Computed values

CHf2N (R-3m) (+1% (11-20) biaxial strain) was studied in PBEsol, where its volume equals 12.0 Å³/atom. Within MACE-MPA-0 (machine-learned potential), the magnesium zinc oxide MgZn2O3 (Cm) (uniaxial strain ε = -2% along [010]) is found to have a volume of 12.2 Å³/atom. Within optB88-vdW, Cd6SSe5 (Cm) is found to have a volume of 29.3 Å³/atom. ordered CdSe0.5S0.5 (P-4m2) was studied in Stillinger-Weber (force field), where its volume equals 26.2 Å³/atom. Within r²SCAN+rVV10, ordered GaTe0.5Se0.5 (P-3m1) is found to have a volume of 27.5 Å³/atom. Mg4S2SeTe (Imma) (Imma order with 46% unlike pairs) was studied in PBE, where its volume equals 21.2 Å³/atom. L10 GaTi (-2.4% (001) biaxial strain) was studied in r²SCAN, where its volume equals 15.1 Å³/atom. Within LAK, the lead cadmium sulfide PbCdS2 (R-3m) is found to have a volume of 24.5 Å³/atom. Within PBE, the hafnium cobalt silicide HfCo2Si2 (I4/mmm) is found to have a volume of 13.3 Å³/atom. the tungsten molybdenum nitride WMo2N3 (P-6m2) was studied in SevenNet-0 (machine-learned potential), where its volume equals 10.2 Å³/atom. Within PBEsol, the tantalum niobium phosphide TaNb2P3 (Cm) (uniaxial strain ε = -3% along [010]) is found to have a volume of 15.4 Å³/atom. Within PBE, the zirconium titanium vanadium carbide ZrTi2VC4 (Pmmm) is found to have a volume of 10.6 Å³/atom. When SnO2 (P42/mnm) is measured, the volume is 11.92 Å³/atom (diffraction). SnO2 (tin dioxide) (P3221) was studied in PBE, where its volume equals 18.3 Å³/atom. CGePbSn (P3m1) (under 4 GPa pressure) was studied in rev-vdW-DF2, where its volume equals 21.6 Å³/atom. Within r²SCAN, ordered Ta0.8Nb0.2C (P-6m2) is found to have a volume of 11.5 Å³/atom. Measurements on unstrained TiO2 (P42/mnm) find a volume of 10.38 Å³/atom (diffraction). α-PbO2-type titanium dioxide (uniaxial strain ε = +0.5% along [001]) was studied in vdW-DF-C09, where its volume equals 10.2 Å³/atom. the lead titanium tin oxide Pb2TiSnO6 (P4mm) was studied in MACE-MPA-0 (machine-learned potential), where its volume equals 13.6 Å³/atom. Within MACE-MPA-0+D3(BJ) (machine-learned potential), ordered Al2S1.5Se1.5 (P2/m) (uniaxial strain ε = +0.75% along [100]) is found to have a volume of 19.7 Å³/atom. Within PET-OMAD-S+D3(BJ) (machine-learned potential), Ge2HfO8Zr (Pmmm) is found to have a volume of 11.0 Å³/atom. the hafnium zirconium oxide HfZr2O6 (Immm) was studied in PET-OMat-S (machine-learned potential), where its volume equals 11.1 Å³/atom. Within PET-MAD-S 1.6 (machine-learned potential), the indium aluminum arsenide In2Al5As7 (I-4m2) is found to have a volume of 24.4 Å³/atom. GeHfSi3Ti3 (Pm) was studied in PET-OMat-S (machine-learned potential), where its volume equals 15.8 Å³/atom. In experiments on unstrained BaMnSb2 (I4/mmm), the volume is 31.22 Å³/atom (diffraction). Within SevenNet-l3i5 (machine-learned potential), the barium manganese antimonide BaMnSb2 (I4/mmm) (uniaxial strain ε = +1% along [110]) is found to have a volume of 31.1 Å³/atom. Within r²SCAN+D3(BJ), the lithium copper bromide LiCuBr2 (P-4m2) (-0.75% (001) biaxial strain) is found to have a volume of 22.3 Å³/atom. Within MACE-MPA-0 (machine-learned potential), ordered Mg0.5Zn0.5O (I-42d) is found to have a volume of 12.3 Å³/atom. Within PBEsol, Ca2AgSn (Amm2) (-1.2% biaxial strain in the (100) plane) is found to have a volume of 26.7 Å³/atom. Within PBEsol, Hf2ZrCN (R3m) is found to have a volume of 14.4 Å³/atom. Measurements on unstrained Fe (Im-3m) find a volume of 11.73 Å³/atom (diffraction). α-iron (uniaxial strain ε = -1.2% along [001]) was studied in CHGNet 0.3.0 (machine-learned potential), where its volume equals 11.5 Å³/atom. Within PBE, TiSi2N4 (I-42d) is found to have a volume of 10.8 Å³/atom. Within PBE, the zirconium tungsten titanium silicide ZrW2TiSi4 (Pm) (+0.75% (001) biaxial strain) is found to have a volume of 15.3 Å³/atom. Al3Mo2 (Fmmm) was studied in SevenNet-l3i5 (machine-learned potential), where its volume equals 15.9 Å³/atom. Measurements on Hf2Au (I4/mmm) find a volume of 20.19 Å³/atom (diffraction). intermetallic Hf2Au (I4/mmm) was studied in PET-MAD-S 1.6 (machine-learned potential), where its volume equals 20.2 Å³/atom.